According to BEEF-vdW, Al4CuNb5 in P4/mmm, tetragonal has a D(E) averaged from about 0.2 eV below to about 0.2 eV above EF of 0.619 states/eV per atom.

According to PET-OMAD-S (machine-learned potential), Sc3Zn5 in Cmmm, orthorhombic has a heat of formation of -0.33 eV atom⁻¹.

At the r²SCAN level, Bi2HgAgSr2 in P3m1, trigonal (+0.75% biaxial strain parallel to (0001)) shows a D(E) averaged from about 0.4 eV below to about 0.4 eV above EF of 0.230 states/eV per atom, a strain energy per atom of 0.994 meV atom⁻¹ and an average in-plane stress (tensile positive) of 0.645 GPa.

At the MACE-MPA-0 (machine-learned potential) level, LiRuPb2O6 in R3 (remark: doubtful: it relaxed to a cell whose proportions differ from the given one's by over 8%) shows an average volume per atom of 14.1 A^3/atom.

Experiment gives unstrained Cu2ZnGeSe4 (I-42m) a volume of 21.73 Å³/atom (diffraction). According to GGA-PBEsol, stannite Cu2ZnGeSe4 in I-42m (+2.25% biaxial strain in the (110) plane) has an average volume per atom of 22.0 A^3/atom.

At the HSE level, Ca2SiSe4 in P21/m shows a calculated direct gap Eg,dir of 3.002 eV.

According to r²SCAN, NbIn3O7 in C222_1, orthorhombic has an average electron effective mass of 0.29 mₑ.

At the HSE level, TiNiLa2O6 in R-3, rhombohedral (remark: not the ground state) shows a calculated E_gap of 4.25 eV.

As measured, C7H5NO5 (P-1) has a = 5.123, b = 8.776, c = 9.268 Å (120 K, X-ray diffraction, on the paper's own axes). At the HSE06+D3 level, C7H5NO5 in P-1, triclinic (remark: doubtful: two programs disagree under rVV10) shows a unit-cell parameter a of 5.087 Å.

According to r²SCAN, Ir2Nb in Cmcm, orthorhombic (in the unit cell of CrIr2) has a mean NN distance of 2.614 Å and an average Nb-site bond length (12 nearest neighbors) of 2.659 Å.

At the rigid-ion Morse (force field) level, Ca3GeO5 in P-43m, cubic (-0.5% biaxial strain parallel to (001)) shows a strain energy per atom of 0.135 meV atom⁻¹ and an average in-plane stress (tensile positive) of -0.290 GPa.

At the rMS-RPBEl level, ScLu3Sb4 in Pm-3m, cubic (+3% axial strain in the [111] direction) (remark: doubtful) shows a strain energy per atom of 5.200 meV atom⁻¹.

At the r²SCAN level, Fe6Co in R-3m shows a bulk modulus B of 184 GPa.

At the GGA-PBEsol level, CaZnPH in P63mc shows a heat of formation of -0.73 eV atom⁻¹.

At the GGA-PBEsol level, Nb2Co2SiGe in P-4m2 (+2.4% uniaxial strain along [001], other dimensions held) (remark: doubtful) shows an average electron effective mass of 0.21 mₑ.

When MgAl2O4 (spinel, Fd-3m) is measured, the formation enthalpy is -552.8 kcal/mol (298 K). At the MACE-MPA-0 (machine-learned potential) level, magnesium aluminium oxide in Cmce, orthorhombic shows a heat of formation of -3.01 eV atom⁻¹.